Q: What does r2SCAN+rVV10 give for Nb₃MnP₄ (P-6m2)?
A: The mean atomic volume is 16 Å3/atom.

Task: estimate the r2SCAN+rVV10 result for Mg₃O₂Se (Cmcm).
Answer: mean atomic volume 15 Å3/atom

Q: What does r²SCAN give for LaCr₃ (P4/nmm)?
A: The mean atomic volume is 20 Å3/atom.

Q: What does r2SCAN+rVV10 give for Ba₂Sr₂BiSbTe (P2₁2₁2₁)?
A: The mean atomic volume is 39 Å3/atom.

Task: estimate the HSE result for LiSi2N3 (Cmc21).
Answer: mean atomic volume 10 Å3/atom

Task: estimate the GGA-PBEsol result for B2 NiAl (Pm-3m).
Answer: mean atomic volume 12 Å3/atom
As measured, it has a volume of 11.96 Å³/atom (diffraction).

Task: estimate the r2SCAN+rVV10 result for Cs₃AgAu₂As₂ (C2/m).
Answer: mean atomic volume 32 Å3/atom

Q: What does r2SCAN+rVV10 give for TiSbTe₄ (P2/c)?
A: The mean atomic volume is 30 Å3/atom.

Task: estimate the r²SCAN result for HfMnSn2 (Cmmm).
Answer: mean atomic volume 20 Å3/atom

Task: estimate the r²SCAN result for TaWFe₆ (R-3m).
Answer: mean atomic volume 13 Å3/atom

Q: What does r²SCAN give for MoB₂O₆ (Cm)?
A: The mean atomic volume is 15 Å3/atom.

Task: estimate the r2SCAN+rVV10 result for Mg3O2S (C2/m).
Answer: mean atomic volume 14 Å3/atom

Q: What does r2SCANh give for Li₃Mo₄O₅N₃ (P1) (treated as non-magnetic)?
A: The mean atomic volume is 10 Å3/atom.

Q: What does r2SCAN+rVV10 give for AgSn₂Bi₃ (P3m1)?
A: The mean atomic volume is 32 Å3/atom.

Q: What does r²SCAN give for Cu5ScO4 (Pc)?
A: The mean atomic volume is 11 Å3/atom.

Task: estimate the r²SCAN result for Th₂BC (Cmcm).
Answer: mean atomic volume 19 Å3/atom

Task: estimate the r²SCAN result for K₂Ba₂GaGe₂ (Cmcm).
Answer: mean atomic volume 43 Å3/atom

Q: What does r2SCAN+rVV10 give for CoGa₂VTe₆ (C2/m)?
A: The mean atomic volume is 27 Å3/atom.

Task: estimate the r2SCAN+rVV10 result for Sb14B19N19Te14S7 (P3).
Answer: mean atomic volume 20 Å3/atom

Task: estimate the r²SCAN result for BaGa2MoS6 (P63/mcm).
Answer: mean atomic volume 25 Å3/atom

Task: estimate the r2SCAN+rVV10 result for SrYAuTe₃ (Cmcm).
Answer: mean atomic volume 30 Å3/atom

Q: What does r²SCAN give for TiNbVIn (F-43m)?
A: The mean atomic volume is 18 Å3/atom.

Q: What does r2SCAN+rVV10 give for GeSeS (P-4)?
A: The mean atomic volume is 25 Å3/atom.

Q: What does r²SCAN give for Ta₂N (I4₁/amd)?
A: The mean atomic volume is 13 Å3/atom.